According to r2SCAN, cubic Pt2Sc (Fd-3m) has an average DOS within approximately ±0.2 eV of the Fermi level of 0.762 states/eV per atom.

According to RPBE, Hf2ZrTiN4 (I-4m2) has an average DOS within approximately ±0.2 eV of the Fermi level of 0.369 states/eV per atom.

According to LDA, cubic HfC (hafnium carbide) (Fm-3m) (keeping the TaC lattice) has an average DOS within approximately ±0.2 eV of the Fermi level of 0.135 states/eV per atom, a free-carrier plasma energy averaged over all directions of 3.605 eV and a direction-averaged ρλ of 26.60 10⁻¹⁶ Ω m².

According to r2SCAN, tetragonal CoNiSi2 (P4/mmm) (keeping the RuCoSi2 lattice) has an average DOS within approximately ±0.2 eV of the Fermi level of 0.587 states/eV per atom and a mean Fermi velocity ⟨v_F⟩ of 3.821 10⁵ m/s.

At the r2SCAN level, B2 YAu (Pm-3m) shows an average DOS within approximately ±0.2 eV of the Fermi level of 0.524 states/eV per atom, a mean Fermi velocity ⟨v_F⟩ of 6.873 10⁵ m/s, a free-carrier plasma energy averaged over all directions of 5.540 eV and a direction-averaged ρλ of 12.20 10⁻¹⁶ Ω m².

According to PBEsol, NiAs-type PtSb (P63/mmc) has an average DOS within approximately ±0.2 eV of the Fermi level of 0.450 states/eV per atom, a mean Fermi velocity ⟨v_F⟩ of 7.638 10⁵ m/s, a Voigt–Reuss–Hill shear modulus of 35.24 GPa, a Young's modulus (Voigt–Reuss–Hill average) of 97.68 GPa, an elastic constant C11 of 184.2 GPa and an elastic constant C12 of 126.5 GPa.

At the PBE level, hexagonal rhenium diboride (at 16 gigapascals) shows an average DOS within approximately ±0.2 eV of the Fermi level of 0.209 states/eV per atom.

At the r2SCAN level, cubic Ti3BPb (Pm-3m) shows an average DOS within approximately ±0.2 eV of the Fermi level of 0.706 states/eV per atom.

At the LDA level, rock-salt scandium nitride (Fm-3m) shows an average DOS within approximately ±0.2 eV of the Fermi level of 0.036 states/eV per atom.

At the PBEsol level, Au3Pb (Pm-3m) shows an average DOS within approximately ±0.2 eV of the Fermi level of 0.324 states/eV per atom, a mean Fermi velocity ⟨v_F⟩ of 8.835 10⁵ m/s, a Voigt–Reuss–Hill shear modulus of 6.10 GPa, a Young's modulus (Voigt–Reuss–Hill average) of 17.96 GPa, an elastic constant C11 of 121.9 GPa and an elastic constant C12 of 107.0 GPa.

At the PBEsol level, hexagonal close-packed titanium shows an average DOS within approximately ±0.2 eV of the Fermi level of 1.053 states/eV per atom, a mean Fermi velocity ⟨v_F⟩ of 2.552 10⁵ m/s, a free-carrier plasma energy averaged over all directions of 3.936 eV, a Drude ħω_p (ab-plane component) of 3.883 eV, a ħω_p,c of 4.038 eV and a direction-averaged ρλ of 11.37 10⁻¹⁶ Ω m². Experimentally, it has a plasma energy of 2.52 eV (Drude fit by eye to infrared optical constants).

At the r2SCAN+SOC level, A15 GaNb3 (Pm-3n) shows an average DOS within approximately ±0.2 eV of the Fermi level of 1.365 states/eV per atom.

At the LDA level, NiCu3 (P4/mmm) shows an average DOS within approximately ±0.2 eV of the Fermi level of 0.522 states/eV per atom and a mean Fermi velocity ⟨v_F⟩ of 5.281 10⁵ m/s.

According to PBEsol, tetragonal LaAlGe (lanthanum aluminum germanide) (I4_1md) (at 1 gigapascals) (remark: doubtful) has an average DOS within approximately ±0.2 eV of the Fermi level of 0.175 states/eV per atom.

At the r2SCAN level, tetragonal YC2 (I4/mmm) (+2.25% shear strain between [001] and [100]) shows an average DOS within approximately ±0.2 eV of the Fermi level of 0.242 states/eV per atom, a mean Fermi velocity ⟨v_F⟩ of 9.711 10⁵ m/s, a free-carrier plasma energy averaged over all directions of 7.124 eV and a direction-averaged ρλ of 10.37 10⁻¹⁶ Ω m².

At the PBEsol level, Cu (copper) (at 6 gigapascals) shows an average DOS within approximately ±0.2 eV of the Fermi level of 0.290 states/eV per atom, a mean Fermi velocity ⟨v_F⟩ of 11.06 10⁵ m/s, a Voigt–Reuss–Hill shear modulus of 66.39 GPa, a Young's modulus (Voigt–Reuss–Hill average) of 178.8 GPa, an elastic constant C11 of 238.9 GPa and an elastic constant C12 of 172.5 GPa. Experimentally, Cu (A1, Fm-3m) at ambient pressure has a C12 of 121.4 GPa (single crystal, 298 K, adiabatic). Experimentally, Cu (Fm-3m) at ambient pressure has a shear modulus of 48 GPa (polycrystal, 293 K) and a Young's modulus of 117 GPa (hard temper). Experimentally, Cu (cubic, Fm-3m) at ambient pressure has a C11 of 168.4 GPa (single crystal, 298 K).

At the PBE+SOC level, Hf2Pd (I4/mmm) (+1% biaxial strain in the (001) plane, other dimensions held) shows an average DOS within approximately ±0.2 eV of the Fermi level of 0.601 states/eV per atom and a mean Fermi velocity ⟨v_F⟩ of 4.738 10⁵ m/s.

According to LDA, trigonal In3N2As (P3m1) has an average DOS within approximately ±0.2 eV of the Fermi level of 0.163 states/eV per atom.

At the PBEsol level, tetragonal Al3IrPtCo (P4mm) shows an average DOS within approximately ±0.2 eV of the Fermi level of 0.358 states/eV per atom.

At the LDA level, half-Heusler MgCuBi (F-43m) shows an average DOS within approximately ±0.2 eV of the Fermi level of 0.185 states/eV per atom and a mean Fermi velocity ⟨v_F⟩ of 7.962 10⁵ m/s.

At the RPBE level, hexagonal AuLuGe (P6_3mc) (at 4 gigapascals) (remark: doubtful) shows an average DOS within approximately ±0.2 eV of the Fermi level of 0.135 states/eV per atom.

At the r2SCAN level, Heusler InCu2Ti (Fm-3m) shows an average DOS within approximately ±0.2 eV of the Fermi level of 0.450 states/eV per atom and a mean Fermi velocity ⟨v_F⟩ of 4.818 10⁵ m/s.

According to r2SCAN, Au (Fm-3m) (+3% biaxial strain in the (110) plane) has an average DOS within approximately ±0.2 eV of the Fermi level of 0.272 states/eV per atom, a mean Fermi velocity ⟨v_F⟩ of 14.25 10⁵ m/s, a free-carrier plasma energy averaged over all directions of 9.047 eV, a direction-averaged ρλ of 8.643 10⁻¹⁶ Ω m² and a direction-averaged in-plane stress σ_ip (positive for tension) of 4.637 GPa. When unstrained Au (Fm-3m) is measured, the plasma energy is 9 eV.

According to PBEsol, hexagonal Pt5Ca (P6/mmm) has an average DOS within approximately ±0.2 eV of the Fermi level of 0.601 states/eV per atom, a Voigt–Reuss–Hill shear modulus of 84.48 GPa, a Young's modulus (Voigt–Reuss–Hill average) of 221.2 GPa, an elastic constant C11 of 284.8 GPa, an elastic constant C12 of 131.7 GPa and an elastic constant C13 of 130.4 GPa.